PET-OMat-S (machine-learned potential) predicts that Hf$_{4}$AsN$_{2}$S (space group P-6m2, hexagonal) has a volume of 14.9 Å³ per atom.
r2SCAN+D4+SOC gives Fr$_{2}$CsK$_{3}$I$_{6}$ (space group C2/m, monoclinic) a hole mass (harmonic mean over directions) of 1.135 m_e.
HSE gives Sr$_{2}$SnO$_{4}$ (space group Cmce, orthorhombic) a computed band gap of 4.67 eV. Measurements on Sr2SnO4 (Cmce) find an optical gap of 4.6 eV (roughly, at an unstated temperature, by optical absorption).
PBE0 gives RbNaMg$_{2}$As$_{2}$ (space group P4mm, tetragonal) a lowest optical phonon at the zone centre (negative if imaginary) of 72.72 cm⁻¹.
GFN1-xTB (tight binding) predicts that tetradymite-type Bi$_{2}$Se$_{2}$Te (biaxial ε$_{∥}$ = +1.5%, (0001) plane) has an energy relative to the unstrained cell of 2.350 meV/atom and a mean in-plane stress, positive in tension of 0.902 GPa.
r²SCAN gives EuCuGe$_{3}$ (space group I4mm, tetragonal) a computed band gap of 0.00 eV.
HSE gives Ca$_{2}$TiGeO$_{6}$ (space group Fm-3m, cubic) a computed band gap of 4.54 eV.
HSE06+D3(BJ) gives HfVSe$_{3}$Te (space group P3m1, trigonal) (with the lattice vectors of HfSnSe$_{3}$Te) a net moment of 0.18 μB per atom.
r2SCANh gives InAlB$_{2}$P$_{4}$ (space group Pmm2, orthorhombic) (pressurized to 2.5 GPa) a computed smallest direct gap of 1.156 eV.
DFT-LDA predicts that Ba$_{2}$IrO$_{6}$Zn (space group No. 225) ((001)-plane biaxial strain: -2%) (remark: not the ground state) has a net moment of 0.17 μB per atom.
GGA-PBEsol gives HfTiW$_{6}$ (space group Cmmm, orthorhombic) a resistivity at 300 K of 8.8 μΩ cm.
HSEsol gives ScNbO$_{4}$ (space group Cmc2$_{1}$, orthorhombic) (biaxial ε$_{∥}$ = +0.8%, (001) plane) a lowest optical phonon at the zone centre (negative if imaginary) of 11.05 cm⁻¹.
PET-OMat-S (machine-learned potential) predicts that AgCu$_{2}$PS$_{4}$ (space group Pmn2$_{1}$, orthorhombic) (biaxial ε$_{∥}$ = -0.8%, (001) plane) has an energy relative to the unstrained cell of 0.995 meV/atom and a mean in-plane stress, positive in tension of -1.052 GPa.
GGA-PBEsol predicts that Ta$_{4}$ZnC$_{2}$S (space group P-6m2, hexagonal) has an energy of formation of -0.63 eV per atom.
GGA-PBEsol gives YScIn2N4 (space group P4mm) (remark: doubtful: two programs disagree under PBEsol) a static permittivity of 91.4.
GGA-PBEsol predicts that CaPtZn$_{2}$ (space group P4/mmm, tetragonal) has an energy of formation of -0.32 eV per atom.
rMS-RPBEl predicts that Nb10CoIr (space group C2/m) has a density of states within about 0.4 eV of the Fermi level of 0.883 states/eV per atom.
rVV10 predicts that Br$_{2}$ICl (space group C2/m, monoclinic) (biaxial ε$_{∥}$ = +3%, (001) plane) (remark: doubtful: it relaxed to a cell whose proportions differ from the given one's by over 8%) has an energy relative to the unstrained cell of 3.216 meV/atom and a mean in-plane stress, positive in tension of 0.539 GPa.
GGA-PBEsol predicts that Zr$_{4}$O (space group Pm-3m, cubic) has a resistivity at 300 K of 19.0 μΩ cm.
HSE predicts that Mg$_{2}$Cd$_{2}$Se$_{3}$Te (space group Cm, monoclinic) has a computed smallest direct gap of 0.712 eV.
PBEsol+DMFT gives TiPtSi (space group F-43m, cubic) a largest lasting moment of a d shell in the paramagnet of 0.000 μB and a largest instantaneous moment of a d shell of 1.573 μB.
PET-OMat-S (machine-learned potential) predicts that Na$_{2}$AcYTe$_{4}$ (space group P2/m, monoclinic) has a volume of 34.9 Å³ per atom.
DD-RSH-CAM gives luzonite-type InGa$_{3}$P$_{4}$ (space group P-43m, cubic) a computed band gap of 2.08 eV.
r²SCAN predicts that Cd$_{6}$ZrO$_{8}$ (space group Fm-3m, cubic) has a volume of 13.8 Å³ per atom.